DFT results

Task: estimate the HSE06 hybrid DFT result for Cu$_{2}$MoBr$_{6}$ (C2/m).
Answer: theoretical energy gap 0.00 eV

Task: estimate the r2SCAN meta-GGA result for LaAc$_{4}$Pt$_{4}$ (C2/m).
Answer: theoretical energy gap 0.00 eV

Q: What does DD-r2SCANH with spin-orbit coupling give for Ag$_{2}$BeSnTe$_{4}$ (I$\bar{4}$)?
A: The theoretical energy gap is 0.90 eV.

Task: estimate the r2SCAN+U result for orthorhombic erbium manganite (remark: 4f levels left out).
Answer: theoretical energy gap 0.55 eV
When ErMnO3 (hexagonal, P63cm) is measured, the band gap is 1.6 eV (approximate value, p-type).

Q: What does r2SCAN meta-GGA give for MnNi$_{4}$Ga$_{3}$ (R$\bar{3}$m)?
A: The theoretical energy gap is 0.00 eV.

Q: What does HSE06 hybrid DFT give for Pb$_{4}$Bi$_{2}$Se$_{7}$ (C2/m)?
A: The theoretical energy gap is 0.52 eV.

Task: estimate the HSE06 hybrid DFT result for AgBiGeTe$_{3}$ (Imm2).
Answer: theoretical energy gap 0.00 eV

Q: What does HSE06 hybrid DFT give for Ag26CuF27 (Fm-3m)?
A: The theoretical energy gap is 0.00 eV.

Task: estimate the HSE06+D3 result for Ag$_{2}$GeSeS$_{2}$ (Cmc2$_{1}$).
Answer: theoretical energy gap 1.59 eV

Task: estimate the r2SCAN meta-GGA result for Ni$_{5}$Pd$_{4}$ (I4/mmm).
Answer: theoretical energy gap 0.00 eV

Task: estimate the r2SCAN+rVV10 result for BiSc$_{8}$S$_{4}$ (I4/m).
Answer: theoretical energy gap 0.00 eV

Q: What does HSE06 hybrid DFT give for Zn$_{2}$Te$_{3}$O$_{8}$ (C2/c)?
A: The theoretical energy gap is 4.78 eV.
Experiment gives it a band gap of 3.75 eV (single crystal, optical absorption).